Ge₂PN₃ [No. 4]
functional: HSE06 hybrid DFT
computed E_g: 1.39 eV

Li2ThBr6 [P-31m]
functional: HSE06+D3(BJ)
remark: without LO-TO splitting
ω_max(Γ): 260 cm-1

γ′-TiNi₃
functional: DFT-LDA
remark: doubtful: the average over energy may be far from the value at the Fermi level itself, and can even change the other way
mean density of states in a window of roughly ±0.2 eV centred on E_F: 0.458 states/eV per atom
mean carrier speed at the Fermi energy: 2.001 10⁵ m/s

cobalt silicide (Co₅Si) [No. 38]
functional: r2SCAN meta-GGA
magnetization M: 1.38 μB per atom

HfTi₂GeO₈ [No. 71]
functional: HSE06 hybrid DFT
computed E_g^dir: 3.439 eV

rocksalt magnesia, biaxially strained by +2.4% in the (110) plane
functional: rigid-ion Morse (force field)
average volume per atom: 9.9 A^3/atom
experimental value: unstrained MgO (Fm-3m): volume = 9.34 Å³/atom (diffraction)

Mg3STe2 [P-3m1], -1% biaxial strain in the (10-10) plane
functional: HSE06 hybrid DFT
computed E_g^dir: 2.005 eV
strain energy per atom: 1.702 meV/atom
⟨σ_∥⟩ (tension positive): -1.199 GPa

cesium copper phosphide (CsCu₄P₃) [No. 166]
functional: DFT (PBEsol)
mean density of states in a window of roughly ±0.2 eV centred on E_F: 0.454 states/eV per atom
G_VRH: 29.45 GPa
aggregate Young's modulus Y (VRH): 77.43 GPa
C11: 112.5 GPa
C12: 59.30 GPa
C13: 37.55 GPa

LuInP2O8 [I-4m2]
functional: PET-OMAD-S (machine-learned potential)
G_VRH: 64.17 GPa
aggregate Young's modulus Y (VRH): 162.4 GPa
ω_max(Γ) of the simulation cell: 1032 cm-1
mixing enthalpy with respect to I41/amd LuPO₄ and I41/amd InPO₄: 6.895 meV/atom
Voigt-Reuss-Hill Poisson ratio ν_VRH: 0.265
longitudinal sound speed in the polycrystalline material: 5.857 km s⁻¹

beryllium cadmium selenide (BeCdSe₂) [No. 115], biaxially strained by +1% in the (001) plane
functional: WC
average volume per atom: 22.2 A^3/atom

GaAl₃As₃Sb [No. 8], biaxially strained by -1.5% in the (100) plane
functional: HSE06 hybrid DFT
computed E_g^dir: 1.543 eV
strain energy per atom: 5.556 meV/atom
⟨σ_∥⟩ (tension positive): -2.487 GPa

TiSi₂C₃ [No. 25]
functional: LAK
average electron effective mass: 0.56 m₀